| Crystal | Symmetry | Case | Theory | Remark | Result | observed |
|---|---|---|---|---|---|---|
| MoNiCuAl | Pmmm | - | rSCAN | - | average volume per atom 12.9 Å³/atom | - |
| HfSSe | R3m, No. 160 | -2.4% uniaxial strain along [1-100] | DFT-LDA | doubtful: the gap is so narrow that the bands may be crossed or inverted | theoretical VBM–CBM gap 0.13 eV | - |
| As2BIn | P3m1, No. 156 | - | DFT (PBE) | - | N(E) within ~0.2 eV of EF 0.175 states/eV per atom; average Fermi velocity 4.131 10⁵ m/s | - |
| ScLaTiAlO6 | R3 | - | SevenNet-l3i5 (machine-learned potential) | without LO-TO splitting | highest-frequency Γ mode without LO–TO splitting 659 cm^-1 | - |
| Sr2ZrTiO6 | I4/m | +3% biaxial strain in the (110) plane | PET-OMat-S (machine-learned potential) | - | average volume per atom 13.8 Å³/atom | - |
| cubic HfO3Pb | Pm-3m, No. 221 | - | DFT (PBE) | - | ΔEf -2.56 eV per atom | - |
| BInP2 | P-4m2, No. 115 | - | DFT (PBEsol) | - | C33 201.3 GPa; C44 69.90 GPa; Hill-averaged Poisson ratio 0.267; Vickers hardness predicted by an empirical model 8.408 GPa; vL (polycrystal) 6.276 km s⁻¹; vt (polycrystal) 3.540 km s⁻¹ | - |
| scandium gallium oxide (ScGa3O6) | P-3m1, No. 164 | - | DFT (PBE) | - | theoretical VBM–CBM gap 2.42 eV | - |
| CdI2-type Te2Ti | - | - | optB88-vdW | - | average volume per atom 28.4 Å³/atom | volume = 26.76 Å³/atom (diffraction) |
| Eu-Hg-Al compound Eu2HgAl | Fm-3m, No. 225 | - | DFT (PBE) | - | magnetic moment 3.47 μB per atom | - |
| O6Si2Zr | C2/c, No. 15 | - | MACE-MPA-0 (machine-learned potential) | - | lowest ω_opt(Γ) (< 0 if imaginary) 98.79 cm^-1 | - |
| VW2Mo3C6 | P3m1 | - | r2SCAN meta-GGA | - | crystallographic density Dx 10.53 g/cm3; average distance from each atom to its closest neighbor 2.177 Å; length of lattice vector a 2.906 Å; cell parameter along the c axis 16.80 Å; avg. NN distance at the V site (6 neighbors) 2.150 Å | - |
| Fe4O12TeW | Cmmm, No. 65 | - | HSEsol | - | maximum spin magnetic moment on a single atom 0.881 Bohr magnetons | - |
| AuGe3La2Si3 | Amm2, No. 38 | - | revPBE | - | N(E) within ~0.2 eV of EF 0.320 states/eV per atom | - |
| tin oxide (Sn5O6) | P2_1/c, No. 14 | - | rev-vdW-DF2 | - | average volume per atom 17.9 Å³/atom | - |
| lead indium niobium oxide (Pb2InNbO6) | Pmm2, No. 25 | - | HSE06 hybrid DFT | - | theoretical Eg (direct) 3.577 eV | - |